Simulation summary

At the DFT-r2SCAN level, Cu3AsS4 in Pc shows a V/N of 18.3 Å³/atom. In the lab, Cu3AsS4 (Pmn21) shows a volume of 18.27 Å³/atom (diffraction).
At the DFT-PBEsol level, Ag4Sn in C2/m shows a V/N of 17.8 Å³/atom.
According to r²SCAN+D3(BJ), monoclinic C5H12N2S in P21/c (remark: doubtful: two programs disagree under rVV10) has a V/N of 8.8 Å³/atom. In the lab, it shows a volume of 9.82 Å³/atom (293 K, diffraction).
At the WC level, cubic Ag4BiSn in F-43m shows a V/N of 20.5 Å³/atom.
At the PET-OMat-S (machine-learned potential) level, Cu4ZnCdSn2S8 in C2 (+1% biaxial strain in the (001) plane) shows a V/N of 21.3 Å³/atom.
According to DFT-PBEsol, monoclinic Ca2Co2N3 in C2/m (pressurized to 20 GPa) has a V/N of 10.8 Å³/atom.
According to vdW-DF3-opt1, tetragonal Ag5Hf4Zr in P4/mmm has a V/N of 18.8 Å³/atom.
According to SevenNet-l3i5 (machine-learned potential), tetragonal BrFRb in I4/mmm has a V/N of 28.6 Å³/atom.
According to PET-OMat-S (machine-learned potential), tetragonal AlAs2Cu2Hf2Si in P-4m2 has a V/N of 16.3 Å³/atom.
At the PET-OMAD-S (machine-learned potential) level, orthorhombic Ag3Au in Pmm2 shows a V/N of 16.7 Å³/atom.
According to DFT-PBEsol, monoclinic CoGa2O6Sr2 in C2/m has a V/N of 13.5 Å³/atom.
At the DFT-r2SCAN level, Ti3Ir2NiZn2Si in Amm2 shows a V/N of 14.2 Å³/atom.
According to DFT (LDA), monoclinic AuCuIn2Se2Te2 in C2 has a V/N of 28.1 Å³/atom.
At the GFN1-xTB (tight binding) level, 1T-NbS2 shows a V/N of 15.3 Å³/atom.
At the rVV10 level, trigonal SSe9Zr5 in P3m1 (-1% equibiaxial strain in (0001)) shows a V/N of 25.4 Å³/atom.
At the DFT-PBEsol level, MnRh2SeO8 in P2/m (remark: doubtful) shows a V/N of 10.1 Å³/atom.